Na6Au7Cd16 (Fm-3m): calculated and measured properties

Volume
- calculated, r2SCAN meta-GGA: 21.88 Å³/atom
- lab: 21.63 Å³/atom (293 K, diffraction)